r2SCAN+D3(BJ) gives HfTaSe4 (space group P-3m1, no. 164) a calculated density of 7.947 g/cm³, an average nearest-neighbor distance of 2.626 Å, a unit-cell edge length a of 3.620 Å, a unit cell dimension c of 12.43 Å and an average distance from the Hf site to its 6 nearest neighbors of 2.637 Å. r2SCAN meta-GGA gives TaAg (space group P4/nmm, no. 129) a calculated band-gap energy of 0.00 eV. DD-r2SCANH gives C2H6N10O2 (space group P-1, no. 2) a calculated Eg^dir of 6.516 eV. RPA@r2SCAN gives SnSe (space group F-43m, no. 216) (remark: doubtful: it includes the strain energy of another functional's geometry) an E_f of -0.05 eV/atom. In the lab, SnSe (Pnma) shows a formation enthalpy of -83.27 kJ/mol (298 K, Knudsen effusion mass spectrometry).